First-principles data

Experiment gives unstrained GaN (P63mc) a volume of 11.52 Å³/atom (diffraction). We ran r2SCAN on GaN (gallium mononitride) (uniaxial strain ε = -1.2% along [1-100]) and found that its cell volume per atom is 11.4 Å^3/atom.
When ScBr2Cl [P1] is calculated with r2SCAN+D3(BJ), the enthalpy of formation is -2.29 eV/atom.
When intermetallic Ag8CuNi [Cmmm] (under biaxial strain of +3% in the (001) plane, other dimensions fixed) is calculated with HSE06, the density of states within about 0.2 eV of the Fermi energy is 0.249 states/eV per atom, the energy difference ΔE with respect to the unstrained lattice is 17.00 meV/atom and the mean in-plane stress σ_∥ (positive = tensile) is 5.071 GPa.
We ran PET-MAD-S 1.6 (machine-learned potential) on Pb2SnS3 [Immm] (+1% biaxial strain in the (010) plane) and found that its cell volume per atom is 26.6 Å^3/atom.
As measured, CuSbS2 (Pnma) has a volume of 20.69 Å³/atom (diffraction). When chalcostibite copper antimony disulphide is calculated with r2SCAN+rVV10, the cell volume per atom is 20.5 Å^3/atom.
We ran PBEsol on Pb2Cd2Se3Te [Pm] (remark: without LO-TO splitting) and found that its highest phonon wavenumber at q = 0 (without LO–TO splitting) is 174 cm^-1.
When Hf3MoSe5Te3 [P3m1] is calculated with rev-vdW-DF2 (remark: doubtful: it includes the strain energy of another functional's geometry), the enthalpy of formation is -0.94 eV/atom.
We ran PET-MAD-S 1.6 (machine-learned potential) on InGa3As2Bi2 [Amm2] (remark: without LO-TO splitting) and found that its highest phonon wavenumber at q = 0 (without LO–TO splitting) is 223 cm^-1.